GGA-PBEsol gives tetragonal intermetallic Co2NiAg in I4/mmm a ρ of 9.861 g/cm³, a mean distance to the closest neighbouring atom of 2.526 Å, an a-axis length of 3.572 Å, a unit-cell parameter c of 7.508 Å and an avg. NN distance at the Ag site (12 neighbors) of 2.569 Å.
GGA-PBEsol predicts that orthorhombic CrW3C2N2 in Fmm2 (ε_biax = +2.4% in the (001) plane, all other strains zero) has a mean distance to the closest neighbouring atom of 2.166 Å, a shortest N–neighbor distance in the first coordination shell of 2.169 Å and a longest center-to-vertex distance in the N coordination polyhedron of 2.233 Å.
PET-OMat-S (machine-learned potential) gives orthorhombic GaAl2N2As in Imm2 an E_f of -0.7 eV atom⁻¹.
PET-OMat-S (machine-learned potential) predicts that Ni2In-type Cu2In (at p = 5 GPa) has an average volume per atom of 15 Å³ per atom.
r²SCAN gives β-CdP2 in P43212 an E_f of -0.2 eV atom⁻¹.
GGA-PBEsol gives monoclinic Cu2CdSnO4 (copper cadmium tin oxide) in C2/m (ε_biax = -3.6% in the (100) plane, all other strains zero) a mean in-plane stress σ_∥ (positive = tensile) of -9.739 GPa.
r2SCAN+D3(BJ) predicts that hexagonal In4SeS3 in P-6m2 has a hole effective mass (harmonic mean over directions) of 0.322 m_0 and a relative energy vs. P3m1 ordering of 0.023 meV/atom.
r2SCAN+D3(BJ) predicts that monoclinic WPtTe4 (tungsten platinum telluride) in Cm (at p = 3 GPa) has a ρ of 9.985 g/cm³, a mean distance to the closest neighbouring atom of 2.653 Å and an avg. NN distance at the Pt site (6 neighbors) of 2.690 Å.
GFN1-xTB (tight binding) predicts that CuPt-ordered InGaP2 in R3m (+1.5% biaxial strain in the (0001) plane) (remark: without LO-TO splitting) has a maximum zone-center phonon frequency (no LO-TO splitting) of 336 cm⁻¹. In the lab, unstrained InGaP2 (alloy, F-43m) shows a highest zone-centre phonon of 372 cm⁻¹ (infrared transmission).
HSE06@PBE predicts that orthorhombic CsCdClI2 in Pmmm (same cell size and shape as CsPbClI2) has a calculated direct gap E_g,dir of 2.602 eV.
GGA-PBE gives tetragonal GdRuNiSi2 (gadolinium ruthenium nickel silicide) in I-4m2 (uniaxial [001] strain of +2.25%, laterally clamped) a mean distance to the closest neighbouring atom of 2.517 Å, a shortest Si–neighbor distance in the first coordination shell of 2.372 Å and a longest center-to-vertex distance in the Si coordination polyhedron of 2.575 Å.
GGA-PBE gives rhombohedral LiAlS2 (lithium aluminum sulfide) in R3m (remark: doubtful) a hole effective mass (harmonic mean over directions) of 0.904 m_0.
rev-vdW-DF2 predicts that hexagonal InB3N4 in P-6m2 has a ρ of 3.490 g/cm³, a mean distance to the closest neighbouring atom of 1.702 Å, an a-axis length of 2.947 Å, a unit-cell parameter c of 12.86 Å and an avg. NN distance at the In site (3 neighbors) of 1.702 Å.
PBE+U gives trigonal MnZnOS in P3m1 a magnetization M of 1.2 μB per atom.
MACE-MPA-0 (machine-learned potential) predicts that SnSiO4 in Cmmm (+2.4% biaxial strain in the (010) plane) has a softest optical mode frequency at q = 0 (negative if unstable) of 171.2 cm⁻¹.
GGA-PBEsol gives orthorhombic PtNiGeSi in Pmc21 (+1.5% shear deformation between [001] and [100]) a mean distance to the closest neighbouring atom of 2.338 Å, a shortest Pt–neighbor distance in the first coordination shell of 2.357 Å and a longest center-to-vertex distance in the Pt coordination polyhedron of 2.853 Å.